Simulation summary

In3Ga3P2As4 [P3m1] by r2SCAN -> directionally averaged hole effective mass (harmonic mean) 0.136 m_e
BaIrF6 [R-3m], -3% [11-20] uniaxial strain by r2SCAN -> V/N 14.6 Å³/atom; vs experiment: unstrained BaIrF6 (R-3): volume 14.38 Å³/atom (293 K, diffraction)
UPt2Sn [P63/mmc] by r2SCAN (remark: doubtful) -> V/N 22.0 Å³/atom
V6GaRh [Pm-3] by LDA (remark: doubtful: it includes the strain energy of another functional's geometry) -> E_f -0.28 eV atom⁻¹
SrMgPd2Hg [I-4m2] by HSE06 -> E_f -0.65 eV atom⁻¹
NiPbH6 [R-3m], (10-10) in-plane biaxial strain of -2.4% by HSE06 -> lattice constant c 11.54 Å, volumetric mass density 6.391 g/cm3, mean nearest-neighbour distance 1.615 Å, shortest Ni nearest-neighbour distance 1.486 Å, maximum first-shell bond length around nickel 1.486 Å, ε⊥ (normal to the (10-10) plane) 1.623 %
Ta2HfGe3C6 [P3m1] by MACE-MPA-0 (machine-learned potential) -> V/N 13.4 Å³/atom
Ag5Se2Cl [C2/m] by r2SCAN0 -> calculated energy band gap 2.69 eV